Simulation summary

We ran DFT (PBE) on BiILa2 in #194 and found that its E_f is -1.05 eV per atom.

When B2BaEu2O6 in #8 is calculated with DFT (r2SCAN), the E_f is -3.00 eV per atom.

When LiCr2O4 in P4122 is calculated with r2SCAN+U, the E_f is -2.19 eV per atom.

We ran DFT (PBE) on Hf5CuAu4 in P4/n and found that its E_f is -0.47 eV per atom.

When Cl6KTa in #15 is calculated with r2SCAN+rVV10, the E_f is -1.86 eV per atom.

We ran r2SCAN+rVV10 on BiHgLi3S4 in #8 and found that its E_f is -0.90 eV per atom.

When AsMn4RbSe3 in #38 is calculated with r2SCAN+rVV10, the E_f is -0.88 eV per atom.

We ran r2SCAN+rVV10 on CaFrI3 in #63 and found that its E_f is -1.82 eV per atom.

When B2O8V3 in #12 is calculated with DFT (PBE), the E_f is -2.25 eV per atom.

We ran hybrid DFT (HSE06) on cubic BaO3Zr and found that its E_f is -3.42 eV per atom. In experiments on it, the formation enthalpy is -1780 kJ/mol (298 K, Barin's thermochemical tables).

When LaLuS2Se in #62 is calculated with DFT (PBE), the E_f is -2.08 eV per atom.

We ran DFT (r2SCAN) on Al5C3N in #186 and found that its E_f is -0.48 eV per atom.

When BNi2PTa2 in #11 is calculated with DFT (PBE), the E_f is -0.69 eV per atom.

We ran r2SCAN+U on LiO4V2 in #76 and found that its E_f is -2.49 eV per atom.

When double perovskite NiO6RuY2 is calculated with r2SCAN+U, the E_f is -2.63 eV per atom.

When Ag2F6Mg in #14 is calculated with DFT (r2SCAN), the E_f is -2.11 eV per atom.